Q: What does Boltzmann equation in PET-MAD, on a structure that the potential relaxed and DFT didn't give for ordered Mg₀.₅Zn₀.₅S (R3m, no. 160) (temperature: 300, grain: 20)?
A: The average phonon thermal conductivity at 300 K from Boltzmann transport with an ML potential is 18.33 W/m·K, the largest eigenvalue of the κl tensor at 300 K (MLIP + BTE) is 19.66 W/m·K, the smallest principal value of the MLIP-based BTE lattice thermal conductivity tensor at 300 K is 15.67 W/m·K, the max-to-min anisotropy ratio of the phonon thermal conductivity at 300 K from BTE calculations with a machine-learned force field is 1.25, the isotropic average of κl at 300 K in the absence of isotopic disorder (MLFF-based Boltzmann transport calculation) is 19.29 W/m·K and the MLIP-BTE average phonon linewidth normalized by frequency at 300 K is 1.00 %.

Q: What does Boltzmann equation in PET-MAD, on a structure that the potential relaxed and DFT didn't give for LiMgAlF₆ (P312, no. 149) (temperature: 300)?
A: The average phonon thermal conductivity at 300 K from Boltzmann transport with an ML potential is 7.33 W/m·K, the largest eigenvalue of the κl tensor at 300 K (MLIP + BTE) is 9.23 W/m·K, the smallest principal value of the MLIP-based BTE lattice thermal conductivity tensor at 300 K is 6.38 W/m·K, the max-to-min anisotropy ratio of the phonon thermal conductivity at 300 K from BTE calculations with a machine-learned force field is 1.45, the isotropic average of κl at 300 K in the absence of isotopic disorder (MLFF-based Boltzmann transport calculation) is 7.36 W/m·K and the MLIP-BTE average phonon linewidth normalized by frequency at 300 K is 2.30 %.

Q: What does Boltzmann equation in PET-MAD, on a structure that the potential relaxed and DFT didn't give for corundum-type Mg₄Ta₂O₉ (temperature: 300)?
A: The average phonon thermal conductivity at 300 K from Boltzmann transport with an ML potential is 7.08 W/m·K, the largest eigenvalue of the κl tensor at 300 K (MLIP + BTE) is 7.86 W/m·K, the smallest principal value of the MLIP-based BTE lattice thermal conductivity tensor at 300 K is 6.68 W/m·K, the max-to-min anisotropy ratio of the phonon thermal conductivity at 300 K from BTE calculations with a machine-learned force field is 1.18, the isotropic average of κl at 300 K in the absence of isotopic disorder (MLFF-based Boltzmann transport calculation) is 7.16 W/m·K and the MLIP-BTE average phonon linewidth normalized by frequency at 300 K is 1.62 %.

Task: estimate the Boltzmann equation in PET-MAD, on a structure that the potential relaxed and DFT didn't result for Zn₂AsI (Pna2₁, no. 33) (temperature: 300).
Answer: average phonon thermal conductivity at 300 K from Boltzmann transport with an ML potential 0.61 W/m·K, largest eigenvalue of the κl tensor at 300 K (MLIP + BTE) 0.67 W/m·K, smallest principal value of the MLIP-based BTE lattice thermal conductivity tensor at 300 K 0.55 W/m·K, max-to-min anisotropy ratio of the phonon thermal conductivity at 300 K from BTE calculations with a machine-learned force field 1.22, isotropic average of κl at 300 K in the absence of isotopic disorder (MLFF-based Boltzmann transport calculation) 0.62 W/m·K and MLIP-BTE average phonon linewidth normalized by frequency at 300 K 6.70 %

Q: What does Boltzmann equation in PET-MAD, on a structure that the potential relaxed and DFT didn't give for YAsO₄ (I4₁/amd, no. 141) (temperature: 300)?
A: The average phonon thermal conductivity at 300 K from Boltzmann transport with an ML potential is 13.82 W/m·K, the largest eigenvalue of the κl tensor at 300 K (MLIP + BTE) is 19.99 W/m·K, the smallest principal value of the MLIP-based BTE lattice thermal conductivity tensor at 300 K is 10.73 W/m·K, the max-to-min anisotropy ratio of the phonon thermal conductivity at 300 K from BTE calculations with a machine-learned force field is 1.86, the isotropic average of κl at 300 K in the absence of isotopic disorder (MLFF-based Boltzmann transport calculation) is 13.84 W/m·K and the MLIP-BTE average phonon linewidth normalized by frequency at 300 K is 1.16 %.

Task: estimate the Boltzmann equation in PET-OMat, on a structure that the potential relaxed and DFT didn't result for CrF2 (P42/mnm) (temperature: 300) (remark: without scattering by spins).
Answer: average phonon thermal conductivity at 300 K from Boltzmann transport with an ML potential 7.09 W/m·K, largest eigenvalue of the κl tensor at 300 K (MLIP + BTE) 16.07 W/m·K, smallest principal value of the MLIP-based BTE lattice thermal conductivity tensor at 300 K 2.61 W/m·K, max-to-min anisotropy ratio of the phonon thermal conductivity at 300 K from BTE calculations with a machine-learned force field 6.16, isotropic average of κl at 300 K in the absence of isotopic disorder (MLFF-based Boltzmann transport calculation) 7.11 W/m·K and κ_lat (a axis, 300 K, MLIP-BTE) 2.61 W/m·K

Task: estimate the Boltzmann equation in PET-MAD, on a structure that the potential relaxed and DFT didn't result for Zn₆Se₇ (C2/c, no. 15) (temperature: 300).
Answer: average phonon thermal conductivity at 300 K from Boltzmann transport with an ML potential 7.25 W/m·K, isotropic average of κl at 300 K in the absence of isotopic disorder (MLFF-based Boltzmann transport calculation) 7.52 W/m·K, MLIP-BTE average phonon linewidth normalized by frequency at 300 K 1.15 %, κC/(κP + κC) at 300 K (phonon BTE, ML potential) 3.35 %, four-phonon scattering fraction for heat-carrying phonons at 300 K (BTE, MLIP) 11.5 % and phonon mean free path at which the normalized cumulative κL reaches 0.5 (BTE with an MLFF, T = 300 K) 68.6 nm

Task: estimate the Boltzmann equation in PET-OMat, on a structure that the potential relaxed and DFT didn't result for BaFe₄O₇ (C2/c, no. 15) (temperature: 300).
Answer: average phonon thermal conductivity at 300 K from Boltzmann transport with an ML potential 2.33 W/m·K, largest eigenvalue of the κl tensor at 300 K (MLIP + BTE) 3.40 W/m·K, smallest principal value of the MLIP-based BTE lattice thermal conductivity tensor at 300 K 1.51 W/m·K, max-to-min anisotropy ratio of the phonon thermal conductivity at 300 K from BTE calculations with a machine-learned force field 2.25, isotropic average of κl at 300 K in the absence of isotopic disorder (MLFF-based Boltzmann transport calculation) 2.33 W/m·K and MLIP-BTE average phonon linewidth normalized by frequency at 300 K 3.04 %

Task: estimate the Boltzmann equation in PET-MAD, on a structure that the potential relaxed and DFT didn't result for Al₂SnO₅ (C2/m, no. 12) (temperature: 300, grain: 20).
Answer: average phonon thermal conductivity at 300 K from Boltzmann transport with an ML potential 11.87 W/m·K, largest eigenvalue of the κl tensor at 300 K (MLIP + BTE) 15.65 W/m·K, smallest principal value of the MLIP-based BTE lattice thermal conductivity tensor at 300 K 6.87 W/m·K, max-to-min anisotropy ratio of the phonon thermal conductivity at 300 K from BTE calculations with a machine-learned force field 2.28, isotropic average of κl at 300 K in the absence of isotopic disorder (MLFF-based Boltzmann transport calculation) 12.14 W/m·K and MLIP-BTE average phonon linewidth normalized by frequency at 300 K 2.26 %

Task: estimate the Boltzmann equation in PET-MAD, on a structure that the potential relaxed and DFT didn't result for La2Se3O9 (Cc) (temperature: 300).
Answer: average phonon thermal conductivity at 300 K from Boltzmann transport with an ML potential 1.26 W/m·K, isotropic average of κl at 300 K in the absence of isotopic disorder (MLFF-based Boltzmann transport calculation) 1.27 W/m·K, MLIP-BTE average phonon linewidth normalized by frequency at 300 K 3.67 %, κC/(κP + κC) at 300 K (phonon BTE, ML potential) 27.06 %, four-phonon scattering fraction for heat-carrying phonons at 300 K (BTE, MLIP) 10.3 % and phonon mean free path at which the normalized cumulative κL reaches 0.5 (BTE with an MLFF, T = 300 K) 13.1 nm

Q: What does Boltzmann equation in PET-MAD, on a structure that the potential relaxed and DFT didn't give for Na₃TlPd₁₀Se₁₂ (Amm2, no. 38) (temperature: 300)?
A: The average phonon thermal conductivity at 300 K from Boltzmann transport with an ML potential is 0.79 W/m·K, the largest eigenvalue of the κl tensor at 300 K (MLIP + BTE) is 0.85 W/m·K, the smallest principal value of the MLIP-based BTE lattice thermal conductivity tensor at 300 K is 0.74 W/m·K, the max-to-min anisotropy ratio of the phonon thermal conductivity at 300 K from BTE calculations with a machine-learned force field is 1.15, the isotropic average of κl at 300 K in the absence of isotopic disorder (MLFF-based Boltzmann transport calculation) is 0.80 W/m·K and the MLIP-BTE average phonon linewidth normalized by frequency at 300 K is 4.16 %.

Task: estimate the Boltzmann equation in PET-MAD, on a structure that the potential relaxed and DFT didn't result for Ba2C3 (C2/m) (temperature: 300).
Answer: average phonon thermal conductivity at 300 K from Boltzmann transport with an ML potential 6.47 W/m·K, largest eigenvalue of the κl tensor at 300 K (MLIP + BTE) 7.61 W/m·K, smallest principal value of the MLIP-based BTE lattice thermal conductivity tensor at 300 K 5.60 W/m·K, max-to-min anisotropy ratio of the phonon thermal conductivity at 300 K from BTE calculations with a machine-learned force field 1.36, isotropic average of κl at 300 K in the absence of isotopic disorder (MLFF-based Boltzmann transport calculation) 6.58 W/m·K and MLIP-BTE average phonon linewidth normalized by frequency at 300 K 1.74 %

Task: estimate the Boltzmann equation in PET-MAD, on a structure that the potential relaxed and DFT didn't result for InGa₂N₃ (Imm2, no. 44) (temperature: 300).
Answer: average phonon thermal conductivity at 300 K from Boltzmann transport with an ML potential 77.61 W/m·K, largest eigenvalue of the κl tensor at 300 K (MLIP + BTE) 96.66 W/m·K, smallest principal value of the MLIP-based BTE lattice thermal conductivity tensor at 300 K 64.88 W/m·K, max-to-min anisotropy ratio of the phonon thermal conductivity at 300 K from BTE calculations with a machine-learned force field 1.49, isotropic average of κl at 300 K in the absence of isotopic disorder (MLFF-based Boltzmann transport calculation) 84.79 W/m·K and MLIP-BTE average phonon linewidth normalized by frequency at 300 K 0.20 %

Task: estimate the Boltzmann equation in PET-MAD, on a structure that the potential relaxed and DFT didn't result for MgCdS2 (R3m) (temperature: 300).
Answer: average phonon thermal conductivity at 300 K from Boltzmann transport with an ML potential 9.27 W/m·K, largest eigenvalue of the κl tensor at 300 K (MLIP + BTE) 11.61 W/m·K, smallest principal value of the MLIP-based BTE lattice thermal conductivity tensor at 300 K 4.60 W/m·K, max-to-min anisotropy ratio of the phonon thermal conductivity at 300 K from BTE calculations with a machine-learned force field 2.52, isotropic average of κl at 300 K in the absence of isotopic disorder (MLFF-based Boltzmann transport calculation) 9.61 W/m·K and MLIP-BTE average phonon linewidth normalized by frequency at 300 K 1.00 %

Task: estimate the Boltzmann equation in PET-OMat, on a structure that the potential relaxed and DFT didn't result for V₄O₉ (C222₁, no. 20) (temperature: 300).
Answer: average phonon thermal conductivity at 300 K from Boltzmann transport with an ML potential 1.69 W/m·K, largest eigenvalue of the κl tensor at 300 K (MLIP + BTE) 2.07 W/m·K, smallest principal value of the MLIP-based BTE lattice thermal conductivity tensor at 300 K 1.24 W/m·K, max-to-min anisotropy ratio of the phonon thermal conductivity at 300 K from BTE calculations with a machine-learned force field 1.67, isotropic average of κl at 300 K in the absence of isotopic disorder (MLFF-based Boltzmann transport calculation) 1.70 W/m·K and MLIP-BTE average phonon linewidth normalized by frequency at 300 K 2.61 %

Task: estimate the Boltzmann equation in PET-MAD, on a structure that the potential relaxed and DFT didn't result for Sn₈Ge (Immm, no. 71) (temperature: 300).
Answer: average phonon thermal conductivity at 300 K from Boltzmann transport with an ML potential 3.59 W/m·K, largest eigenvalue of the κl tensor at 300 K (MLIP + BTE) 4.69 W/m·K, smallest principal value of the MLIP-based BTE lattice thermal conductivity tensor at 300 K 1.78 W/m·K, max-to-min anisotropy ratio of the phonon thermal conductivity at 300 K from BTE calculations with a machine-learned force field 2.64, isotropic average of κl at 300 K in the absence of isotopic disorder (MLFF-based Boltzmann transport calculation) 3.64 W/m·K and MLIP-BTE average phonon linewidth normalized by frequency at 300 K 1.37 %

Q: What does Boltzmann equation in PET-MAD, on a structure that the potential relaxed and DFT didn't give for La2O2Te (P-3m1) (temperature: 300)?
A: The average phonon thermal conductivity at 300 K from Boltzmann transport with an ML potential is 7.30 W/m·K, the largest eigenvalue of the κl tensor at 300 K (MLIP + BTE) is 8.51 W/m·K, the smallest principal value of the MLIP-based BTE lattice thermal conductivity tensor at 300 K is 6.70 W/m·K, the max-to-min anisotropy ratio of the phonon thermal conductivity at 300 K from BTE calculations with a machine-learned force field is 1.27, the isotropic average of κl at 300 K in the absence of isotopic disorder (MLFF-based Boltzmann transport calculation) is 7.45 W/m·K and the MLIP-BTE average phonon linewidth normalized by frequency at 300 K is 1.90 %.

Q: What does Boltzmann equation in PET-MAD, on a structure that the potential relaxed and DFT didn't give for CuMg₂InTe₄ (I4̄2m, no. 121) (temperature: 300)?
A: The average phonon thermal conductivity at 300 K from Boltzmann transport with an ML potential is 8.76 W/m·K, the largest eigenvalue of the κl tensor at 300 K (MLIP + BTE) is 9.23 W/m·K, the smallest principal value of the MLIP-based BTE lattice thermal conductivity tensor at 300 K is 7.82 W/m·K, the max-to-min anisotropy ratio of the phonon thermal conductivity at 300 K from BTE calculations with a machine-learned force field is 1.18, the isotropic average of κl at 300 K in the absence of isotopic disorder (MLFF-based Boltzmann transport calculation) is 8.97 W/m·K and the MLIP-BTE average phonon linewidth normalized by frequency at 300 K is 1.10 %.

Q: What does Boltzmann equation in PET-MAD, on a structure that the potential relaxed and DFT didn't give for Cu₃ScSe₃ (R3̄, no. 148) (temperature: 300)?
A: The average phonon thermal conductivity at 300 K from Boltzmann transport with an ML potential is 1.29 W/m·K, the largest eigenvalue of the κl tensor at 300 K (MLIP + BTE) is 1.58 W/m·K, the smallest principal value of the MLIP-based BTE lattice thermal conductivity tensor at 300 K is 1.15 W/m·K, the max-to-min anisotropy ratio of the phonon thermal conductivity at 300 K from BTE calculations with a machine-learned force field is 1.37, the isotropic average of κl at 300 K in the absence of isotopic disorder (MLFF-based Boltzmann transport calculation) is 1.30 W/m·K and the MLIP-BTE average phonon linewidth normalized by frequency at 300 K is 7.68 %.

Q: What does Boltzmann equation in PET-MAD, on a structure that the potential relaxed and DFT didn't give for ZnSnP₂ (I4̄2d, no. 122) (temperature: 300, grain: 20)?
A: The average phonon thermal conductivity at 300 K from Boltzmann transport with an ML potential is 35.02 W/m·K, the largest eigenvalue of the κl tensor at 300 K (MLIP + BTE) is 35.09 W/m·K, the smallest principal value of the MLIP-based BTE lattice thermal conductivity tensor at 300 K is 34.88 W/m·K, the max-to-min anisotropy ratio of the phonon thermal conductivity at 300 K from BTE calculations with a machine-learned force field is 1.01, the isotropic average of κl at 300 K in the absence of isotopic disorder (MLFF-based Boltzmann transport calculation) is 40.16 W/m·K and the MLIP-BTE average phonon linewidth normalized by frequency at 300 K is 0.43 %.
In experiments on it, the thermal conductivity is 4.2 W/(m K) (polycrystal, 300 K, flash thermal diffusivity).

Q: What does Boltzmann equation in PET-MAD, on a structure that the potential relaxed and DFT didn't give for CaBiSbTeO8 (C2) (temperature: 300)?
A: The average phonon thermal conductivity at 300 K from Boltzmann transport with an ML potential is 3.60 W/m·K, the isotropic average of κl at 300 K in the absence of isotopic disorder (MLFF-based Boltzmann transport calculation) is 3.61 W/m·K, the MLIP-BTE average phonon linewidth normalized by frequency at 300 K is 1.81 %, the κC/(κP + κC) at 300 K (phonon BTE, ML potential) is 11.31 %, the four-phonon scattering fraction for heat-carrying phonons at 300 K (BTE, MLIP) is 7.4 % and the phonon mean free path at which the normalized cumulative κL reaches 0.5 (BTE with an MLFF, T = 300 K) is 17.4 nm.

Task: estimate the Boltzmann equation in PET-OMat, on a structure that the potential relaxed and DFT didn't result for Tl₂VO₃ (Pm, no. 6) (temperature: 300) (remark: without scattering by spins).
Answer: average phonon thermal conductivity at 300 K from Boltzmann transport with an ML potential 0.86 W/m·K, largest eigenvalue of the κl tensor at 300 K (MLIP + BTE) 1.17 W/m·K, smallest principal value of the MLIP-based BTE lattice thermal conductivity tensor at 300 K 0.63 W/m·K, max-to-min anisotropy ratio of the phonon thermal conductivity at 300 K from BTE calculations with a machine-learned force field 1.87, isotropic average of κl at 300 K in the absence of isotopic disorder (MLFF-based Boltzmann transport calculation) 0.86 W/m·K and κ_lat (a axis, 300 K, MLIP-BTE) 0.71 W/m·K

Q: What does Boltzmann equation in PET-MAD, on a structure that the potential relaxed and DFT didn't give for HgAs2O6 (P-31m) (temperature: 300)?
A: The average phonon thermal conductivity at 300 K from Boltzmann transport with an ML potential is 8.18 W/m·K, the largest eigenvalue of the κl tensor at 300 K (MLIP + BTE) is 10.52 W/m·K, the smallest principal value of the MLIP-based BTE lattice thermal conductivity tensor at 300 K is 3.50 W/m·K, the max-to-min anisotropy ratio of the phonon thermal conductivity at 300 K from BTE calculations with a machine-learned force field is 3.00, the isotropic average of κl at 300 K in the absence of isotopic disorder (MLFF-based Boltzmann transport calculation) is 8.21 W/m·K and the MLIP-BTE average phonon linewidth normalized by frequency at 300 K is 1.12 %.

Task: estimate the Boltzmann equation in PET-MAD, on a structure that the potential relaxed and DFT didn't result for AlTaO4 (Pbcn) (temperature: 300).
Answer: average phonon thermal conductivity at 300 K from Boltzmann transport with an ML potential 10.97 W/m·K, largest eigenvalue of the κl tensor at 300 K (MLIP + BTE) 13.68 W/m·K, smallest principal value of the MLIP-based BTE lattice thermal conductivity tensor at 300 K 7.37 W/m·K, max-to-min anisotropy ratio of the phonon thermal conductivity at 300 K from BTE calculations with a machine-learned force field 1.86, isotropic average of κl at 300 K in the absence of isotopic disorder (MLFF-based Boltzmann transport calculation) 10.97 W/m·K and MLIP-BTE average phonon linewidth normalized by frequency at 300 K 1.28 %
In experiments on AlTaO4 (C2/m), the thermal conductivity is 3.9 W/(m K) (polycrystal, 94.5% dense, 298 K, laser flash with DSC heat capacity).